DFT results

Sn4Cd2Se3Te3 in P2/m, no. 10 (at 2 GPa) was studied in LDA, where its electronic density of states near the Fermi level (within about 0.4 eV) equals 0.218 states/eV per atom.
CsLiTeBr4Cl2 in C2, no. 5 was studied in evGW0@r2SCAN, where its theoretical VBM–CBM gap equals 4.74 eV.
Within PBEsol, MnFe3Te4 in P-42m, no. 111 is found to have an electronic density of states near the Fermi level (within about 0.2 eV) of 1.188 states/eV per atom, a spin polarisation near the Fermi level of 35.11 % and a largest local spin magnetic moment μ_spin of 3.001 Bohr magnetons.
Zr4RuRh in P4/mmm, no. 123 was studied in LDA, where its electronic density of states near the Fermi level (within about 0.2 eV) equals 0.828 states/eV per atom.
Within TASK, Ba2HfNbO6 in Fm-3m, no. 225 (+3% biaxial (111) strain at constant perpendicular cell length) is found to have an electronic density of states near the Fermi level (within about 0.2 eV) of 0.285 states/eV per atom.
Within PBEsol, ZrTlAl2 in P4/mmm, no. 123 is found to have a lowest zone-center optical phonon frequency (negative if imaginary) of 95.78 cm-1.
Within HSE06, CsRbNaAs in P63mc (at 1 GPa) is found to have a ΔV/V of -7.684 %.
Within r2SCAN, Pt5InGe in P4/mmm, no. 123 (-1.5% isotropic strain within the (001) plane) is found to have an electronic density of states near the Fermi level (within about 0.2 eV) of 0.387 states/eV per atom, a strain energy per atom of 6.762 meV atom⁻¹ and an average in-plane normal stress (+ tensile, − compressive) of -4.611 GPa.
Within HSE06, Pb2SnS3 in Immm, no. 71 is found to have a theoretical minimum direct energy gap of 0.368 eV.
Within HSE06, Al2GeS in I-42d, no. 122 (at 4 GPa) is found to have an atomic volume of 20.8 Å³ per atom.
HfGeSn2Se8 in P-1, no. 2 (with the lattice vectors of HfZrSn2Se8) was studied in HSE06+D3(BJ) (remark: doubtful), where its theoretical VBM–CBM gap equals 0.29 eV.
Ti2Zn3Al3 in Pmmm, no. 47 was studied in r2SCAN, where its electronic density of states near the Fermi level (within about 0.2 eV) equals 0.350 states/eV per atom.
Within PBEsol, Sr4Ru2CoNiSi4 in Fmm2 is found to have an electronic density of states near the Fermi level (within about 0.4 eV) of 0.577 states/eV per atom.
Within r2SCAN, Cu4Al in P213, no. 198 (-1% isotropic strain within the (110) plane) (remark: doubtful) is found to have an electronic density of states near the Fermi level (within about 0.4 eV) of 0.286 states/eV per atom.
Within PBEsol, Ruddlesden-Popper Sr2SnO4 in I4/mmm (-2% uniaxial strain along [110]) is found to have a strain energy per atom of 2.975 meV atom⁻¹ and an axial stress under uniaxial loading (tensile positive) of -3.155 GPa.
famatinite-type In3GaAs4 in I-42m (+1.5% uniaxial strain along [001]) was studied in HSE06, where its theoretical VBM–CBM gap equals 0.48 eV. Measurements on unstrained In3GaAs4 (alloy, F-43m) find a band gap of 0.57 eV (13 K, photoluminescence).